Simulation summary

We ran HSE06 on K₂SnSTe₂ (P3m1) and found that its formation energy is -0.58 eV/atom. When AgTi (P-6m2) is calculated with r2SCAN+rVV10 (remark: doubtful: it includes the strain energy of another functional's geometry), the formation energy is 0.04 eV/atom. Experimentally, AgTi (P4/nmm) has a formation enthalpy of -3.199 kJ/mol (powder, direct synthesis calorimetry). We ran r2SCAN+SOC on ZrAuAg (I4mm) and found that its formation energy is -0.38 eV/atom. When OsIr₃ (Cmmm) is calculated with PET-MAD-S 1.6 (machine-learned potential), the formation energy is 0.06 eV/atom. When Ni₅Li (P4/mmm) is calculated with PBEsol, the formation energy is 0.04 eV/atom. We ran r2SCAN+D3(BJ) on SrInAgSe₃ (Cmcm) and found that its formation energy is -1.04 eV/atom. We ran LDA on LaAgAu2 (I4/mmm) and found that its formation energy is -0.55 eV/atom. We ran r2SCAN on LaAg₂Si₂ (I4/mmm) and found that its formation energy is -0.49 eV/atom.